crystal; space group; system; method; result; measured
α-Co; P6_3/mmc; -; BLYP; site-resolved spin magnetic moment of Co 1.70 Bohr magnetons; ordered moment 1.71 μB (powder, for Co)
B2 AlCo; -; -; r2SCAN+D3; cell parameter a 2.818 angstrom; a = 2.855 Å (CsCl type)
α-Sr3P2O8; R-3m; -; r2SCAN+rVV10; bulk modulus K 103 GPa; bulk modulus 89.5 GPa (powder, room-temperature synchrotron XRD in multianvil press to 20 GPa)
BeAl2O4; Pnma; -; PET-MAD, Reuss's bound at 300 K, on a structure that the potential relaxed and DFT didn't; bulk modulus K 211 GPa; bulk modulus 240 GPa (chrysoberyl, single crystal, 298 K, adiabatic)
V2CuS4; Fd-3m; -; revPBE; average volume per atom 17.4 A^3/atom; -
Nowotny chimney-ladder Mn15Si26; -; -; PBEsol; net magnetization 0.00 μ_B/atom; -
CsYHgSe3; Cmcm; on the r2SCAN+rVV10 structure; G0W0 from r2SCAN; calculated lowest direct bandgap 2.83 eV; band gap 2.54 eV (orthorhombic, single crystal, (001) face, measured on (001) crystal face)
BiCu3O2(SeO3)2Cl; Pmmn; -; HSEsol; E_f -0.92 eV/atom; -